DFT results

Q: What does DFT-r2SCAN give for Ba2NiPdO6 [No. 146]?
A: The volume is 14.6 Å³ per atom.

Q: What does PBEsol+SOC give for V2Se3 [R-3] (remark: doubtful: the run may have ended in a false, metastable or unconverged electronic or spin state)?
A: The net moment is 0.20 μB per atom.

Task: estimate the DFT-r2SCAN result for Pb3WO6 [No. 225].
Answer: volume 15.9 Å³ per atom

Q: What does DD-r2SCANH give for HfTiNi2Si2 [No. 160] ((0001) in-plane biaxial strain of -1.5%, no out-of-plane cell relaxation)?
A: The computed band gap is 1.01 eV.

Q: What does DFT-r2SCAN give for Sn5S3Te2 [No. 71]?
A: The energy of formation is -0.31 eV per atom.

Q: What does DFT-r2SCAN give for Ba6Ni5O15 [No. 155] ((10-10) in-plane biaxial strain of +2%, no out-of-plane cell relaxation)?
A: The mean distance to the nearest neighbour is 2.056 Å, the shortest distance from Ni to its first shell of neighbours is 1.847 Å and the longest distance from Ni to its first shell of neighbours is 2.177 Å.

Task: estimate the mTASK result for MgCdSeTe [No. 156].
Answer: computed band gap 2.49 eV

Task: estimate the r2SCAN+D3(BJ) result for Pd3Nb2S8 [No. 164].
Answer: density 4.077 g/cm³, mean distance to the nearest neighbour 2.290 Å, lattice constant a 7.206 Å, lattice constant c 6.898 Å and mean distance from the Nb site to its 4 nearest neighbours 2.281 Å

Q: What does DFT-PBEsol give for MnCu4S5 [No. 82] (biaxially strained by +2% in the (001) plane)?
A: The density of states within about 0.2 eV of the Fermi level is 0.459 states/eV per atom, the spin polarisation near the Fermi level is 39.10 %, the largest spin moment on one atom is 1.630 μB, the energy relative to the unstrained cell is 3.398 meV/atom and the mean in-plane stress, positive in tension is 1.592 GPa.

Task: estimate the PET-OMat-S (machine-learned potential) result for Ca5In [No. 12].
Answer: shear modulus (Hill average) 12.10 GPa, Young's modulus (Hill average) 29.83 GPa, Poisson's ratio (Hill average) 0.233, longitudinal speed of sound in a polycrystal 3.874 km/s, transverse speed of sound in a polycrystal 2.286 km/s and elastic Debye temperature 224.9 K

Task: estimate the DFT-HSE06 result for CuHg2AlSe4 [No. 8].
Answer: computed band gap 0.63 eV

Q: What does DFT-r2SCAN give for LaFe3O4 [No. 223]?
A: The density is 6.291 g/cm³, the mean distance to the nearest neighbour is 2.110 Å, the lattice constant a is 5.804 Å and the mean distance from the Fe site to its 4 nearest neighbours is 2.052 Å.

Task: estimate the DFT-PBEsol result for ScB3N4 [No. 215] (atomic ordering with P-43m symmetry).
Answer: median energy of the optical transitions 8.059 eV

Task: estimate the DFT-HSE06 result for ζ-MnZn13.
Answer: density of states within about 0.4 eV of the Fermi level 0.240 states/eV per atom, spin polarisation near the Fermi level -17.52 % and largest spin moment on one atom 3.702 μB

Task: estimate the r2SCAN+D3(BJ) result for RuAu2O5 [No. 107].
Answer: volume 14.4 Å³ per atom

Q: What does DFT-r2SCAN give for Sc3Ag3VTe8 [No. 166]?
A: The energy of formation is -0.78 eV per atom.

Q: What does DFT (LDA) give for MgPb3Se4 [No. 215]?
A: The mean electron mass is 0.37 electron masses.

Q: What does DFT-PBEsol give for Al4CO4 (aluminium tetraoxycarbide) [No. 36] (uniaxially strained by +0.5% along [001])?
A: The energy relative to the unstrained cell is 0.118 meV/atom and the uniaxial stress, positive in tension is 0.747 GPa.

Task: estimate the LDA+SOC result for Hf3SSe3Te2 [No. 156].
Answer: density of states within about 0.2 eV of the Fermi level 0.244 states/eV per atom

Task: estimate the DFT-HSE06 result for Ba2BiTaO6 [No. 148] (remark: doubtful: the cell's symmetry or starting geometry may have kept it from a lower structure).
Answer: computed smallest direct gap 3.633 eV
Experimentally, Ba2BiTaO6 (R-3) has a band gap of 3.2 eV (film, 40 nm, optical absorption).

Q: What does DFT-PBEsol give for Sc2Se3 (scandium sesquiselenide) [No. 70] (uniaxially strained by -1.5% along [001]) (remark: doubtful: the gap is so narrow that the bands may be inverted)?
A: The hole mass (harmonic mean over directions) is 0.271 m_e.

Task: estimate the EAM (force field) result for Ti3Co3Cu4 [No. 156] (remark: doubtful: it relaxed to a cell whose proportions differ from the given one's by over 8%).
Answer: bulk modulus 102 GPa

Task: estimate the DFT-r2SCAN result for HfNiAl [No. 189] (uniaxially strained by -2.4% along [1-100]).
Answer: density of states within about 0.2 eV of the Fermi level 0.425 states/eV per atom and uniaxial stress, positive in tension -1.744 GPa

Q: What does SOGGA give for Cd5MgSe4Te2 [No. 156]?
A: The bulk modulus is 48 GPa.